First-principles data

- Hf2SSe3 (P2/m, #10), P dopant on a S site (P_S), 1/4 substitution: r2SCAN+D3(BJ)-ATM ΔE_sub 2.74 eV
- CuGa4AlO8 (F-43m, #216), neutral O vacancy defect (Vac_O) (next to 1 Al and 3 Ga), 28-atom simulation cell: HSE average DOS within approximately ±0.4 eV of the Fermi level 0.002 states/eV per atom
- Ti2Ni (Fd-3m): optB86b-vdW (remark: doubtful: it includes the strain energy of another functional's geometry) ΔEf -0.28 eV per atom [measured: formation enthalpy = -75.8 kJ/mol (give or take 0.018, by solution calorimetry)]
- ZrSn3S7Te (P3m1, #156), neutral Sn vacancy defect (Vac_Sn) (site 1 of 3), 36-atom simulation cell: DFT-LDA average DOS within approximately ±0.4 eV of the Fermi level 0.090 states/eV per atom
- kesterite-type Cu2ZnSiS4: HSE lattice parameter along the a axis 5.315 Å, cell parameter along the c axis 10.38 Å, D_calc 3.950 g cm⁻³, average nearest-neighbor distance 2.215 Å, average distance between Cu and its 4 nearest neighbours 2.332 Å [measured: Cu2ZnSiS4 (orthorhombic wurtz-stannite, Pmn21): density = 3.94 g/cm³ (observed)]
- gamma-TiAl, Zr dopant on a Ti site (Zr_Ti), 1/16 substitution: r²SCAN ΔE_sub 0.09 eV
- Cs2K2OsO4 (C2/m), In substituting for Os, 1 in 4: r2SCAN+D3(BJ)-ATM net spin magnetic moment per cell 5 Bohr magnetons, maximum local spin moment 0.837 Bohr magnetons
- Sr2Ru2As2N (C2/m, #12), Sb dopant on an As site (Sb_As), 1/8 substitution: r²SCAN average DOS within approximately ±0.4 eV of the Fermi level 0.480 states/eV per atom